First-principles data

Co2Ga2Se5 (P-3m1) / rVV10 / volume 22 Å3/atom
C₁₈H₁₀Cl₂O₂S₂ (P-1), uniaxial strain ε = -1.2% along [100] / PET-MAD-S 1.6+D3(BJ) (machine-learned potential) / volume 11 Å3/atom; vs experiment: unstrained C18H10Cl2O2S2 (P-1): volume = 11.20 Å³/atom (130 K, diffraction)
Ir7Hg (Fm-3m) / PET-OMAD-S (machine-learned potential) (remark: without LO-TO splitting) / ω_max(Γ) 212 cm^-1
GaAgTe₂ (Amm2), uniaxial strain ε = -2.4% along [010] / HSE06 / computed electronic band gap 0.0 eV; vs experiment: unstrained GaAgTe2 (chalcopyrite, I-42d): band gap = 1.32 eV (298 K, direct)
Al₆CuNi₃ (P3m1) / r²SCAN / volume 14 Å3/atom
Pd6Ni2AuSn3 (C2/m) / r²SCAN / density 11.59 g cm⁻³ / mean NN distance 2.753 Å / unit-cell edge length a 9.685 Å / b-axis lattice constant 5.656 Å / c-axis length 6.851 Å / lattice angle β of the conventional cell 90.89 deg
K2NiF4-type Ca₂GeO₄ (I4/mmm), uniaxial strain ε = +1% along [110] / PBEsol / ΔE vs. the undeformed cell 0.747 meV per atom / σ (uniaxial, tension positive) 2.052 GPa
Al₆NbTi (Cmme), under an applied pressure of 2 GPa / PBEsol / density of states N(E) averaged over approximately E_F ± 0.4 eV 0.308 states/eV per atom
LaInH6 (R-3m) / PBEsol (remark: without LO-TO splitting) / ω_max(Γ) 1378 cm^-1
Li4Cl2IBr (I-4) / PET-OMAD-S+D3(BJ) (machine-learned potential) / formation energy per atom -1.8 eV per atom
Ni₃Pt (I4/mmm) / PBEsol+DMFT / maximum long-time d-shell magnetic moment in the paramagnetic phase 0.337 μB / maximum short-time (τ = 0) d-shell moment 1.057 μB / quasi-particle mass in units of the bare band mass 2.016
NbScSr₂O₆ (Fm-3m) / LAK / volume 14 Å3/atom
GaIrCaSrO₆ (Cm), uniaxial strain ε = +2% along [001] / SevenNet-l3i5 (machine-learned potential) / volume 12 Å3/atom
CuV₅ (P4/mmm) / BEEF-vdW / density of states N(E) averaged over approximately E_F ± 0.2 eV 1.378 states/eV per atom
GaIn₅N₂As₄ (Cm), under biaxial strain of -1% in the (010) plane / PBEsol / volume 22 Å3/atom
FeY₂C₂ (C2/m), +3% biaxial strain in (001), no Poisson relaxation / PBEsol / density of states N(E) averaged over approximately E_F ± 0.2 eV 0.610 states/eV per atom / spin polarization near the Fermi level 8.91 % / maximum site-projected spin moment 0.736 μB / ΔE vs. the undeformed cell 23.11 meV per atom / average in-plane normal stress (+ tensile, − compressive) 7.885 GPa
ZrPt6Cu (P4/mmm), at 8 GPa / PBEsol / density of states N(E) averaged over approximately E_F ± 0.2 eV 0.815 states/eV per atom
CoB (I4₁/amd), under biaxial strain of +0.5% in the (001) plane / PBEsol / volume 8 Å3/atom; vs experiment: unstrained CoB (Pnma): volume = 7.86 Å³/atom (diffraction)
PdSe (R-3m) / LDA / formation energy per atom -0.2 eV per atom
Co₂ZrSb (P6₃/mmc) / PET-OMat-S (machine-learned potential) / softest optical mode frequency at q = 0 (negative if unstable) 86.34 cm^-1
Na₅H₄F (R-3m), under biaxial strain of +1% in the (0001) plane / r²SCAN / CBM effective mass 0.52 m_e
Zn₅Mg₂S₄Se₃ (R3m) / PBEsol / computed direct gap E_g,dir 1.610 eV
Pb2MgSn2Te5 (R-3m) / mBEEF / CBM effective mass 0.15 m_e
CrIr5As (P4/mmm) / PBEsol / density of states N(E) averaged over approximately E_F ± 0.2 eV 0.609 states/eV per atom / spin polarization near the Fermi level 20.03 % / maximum site-projected spin moment 1.067 μB / magnetocrystalline anisotropy constant K (K > 0 for an easy axis) -3.189 MJ/m³ / orbital contribution to the magnetic moment of the most magnetic element 0.075 μB